First-principles data

Calculations on FeWN2 (space group P6_3/mmc, #194) (double counting: following, kelvin: 600) with PBEsol+DMFT at 600 K yield a magnetic ions' share of the states at the poorer edge of the gap by DMFT, taken as 0 if there is no gap or a wide band sets it of 68 %.
Calculations on inverse spinel MgGa2O4 (100) (space group P4_122, #91) with r2SCAN meta-GGA yield a surface energy of 1.70 J/m².
With HSE06 hybrid DFT, we obtain for CuMg2AlSe4 (space group I-4, #82) a formation energy of -1.10 eV per atom.
With DFT (PBEsol), we obtain for Zr6AlTe2 (10-10) (space group P-62m, #189) a work function of 3.63 eV.
With G₀W₀@r2SCAN, with the vacuum from r2SCAN, we obtain for the (3-2-12) surface of Sr6YAl(BO3)6 (space group R-3) (remark: about 2.4 eV less on a face of like energy) an electron affinity by G0W0 of 0.24 eV and an ionisation energy by G0W0 at the most stable face of 8.22 eV.
Calculations on Zn2WO4 (22-1) (space group C2/c, #15) with r2SCAN meta-GGA yield a surface energy of 0.39 J/m².
Calculations on Ca5LaPd6 (space group Amm2, #38) (nonmagnetic calculation) with r2SCAN meta-GGA yield a density of 5.72 g/cm³, a cohesive energy of 3.97 eV/atom and a states at Fermi level of 0.254 per eV per atom.
With r2SCAN+U, we obtain for LiTiVO4 (space group P43) a magnetic moment of 0.00 μB per atom.
With r2SCAN meta-GGA, we obtain for Sc3MgIr4 (space group R-3m, #166) a bulk modulus of 173 GPa.
With r2SCAN meta-GGA, we obtain for MnRh6In5 (space group Cmmm, #65) (remark: the magnetic order is undecided) a magnetic moment of 0.00 μB per atom.
With DFT (PBEsol), we obtain for kotulskite (PdTe) (space group P6_3/mmc, #194) a bulk modulus of 117 GPa.
With r2SCAN+rVV10, we obtain for Ca2P6O17 (space group P21) a bulk modulus of 39 GPa.
Calculations on BaMg3Ga (space group P2_1/m, #11) with r2SCAN meta-GGA yield a magnetic moment of 0.00 μB per atom.
With r2SCAN meta-GGA, we obtain for Ce3Bi2S (space group P-3m1, #164) a volume of 31.2 Å³ per atom.
Calculations on HfPtGe (space group Pnma, #62) with DFT (PBEsol) yield a formation energy of -0.96 eV per atom.
With r2SCAN+U, we obtain for V4Mo2O13 (space group P1, #1) a bulk modulus of 69 GPa.
With r2SCAN meta-GGA, we obtain for LuRhSn (space group P-62m, #189) a magnetic moment of 0.00 μB per atom.
With HSE06 hybrid DFT, we obtain for Ag2CdSiTeSe3 (space group Cm, #8) a bulk modulus in HSE06 of 47 GPa, a shear modulus in HSE06 of 16 GPa and a Young's modulus in HSE06 of 43 GPa.
Calculations on the point defect N_i in InSb-I with the study of a defect (r2SCAN, against HSE06's band edges) yield a defect's formation energy in mid-gap, under the growth that favours it of 3.70 eV and an interstitial's formation energy in mid-gap, from its element of 2.67 eV.
Calculations on Li2HgSiO4 (space group Pmn2_1, #31) with r2SCAN meta-GGA yield a shear modulus of 42 GPa and a Young's modulus of 108 GPa.
With r2SCAN meta-GGA, we obtain for 3C-AlN a volume of 10.4 Å³ per atom. As measured, AlN (P63mc) has a volume of 10.43 Å³/atom (diffraction).
With r2SCAN meta-GGA, we obtain for Tm3CdN (211) (space group Pm-3m, #221) a surface energy of 1.57 J/m².
With r2SCAN meta-GGA, we obtain for Ba15CaCu16O24 (space group Cm, #8) a magnetic moment of 0.00 μB per atom.
With r2SCAN+rVV10, we obtain for Tl2ZnSnTe4 (space group I-42m) a bulk modulus of 28 GPa.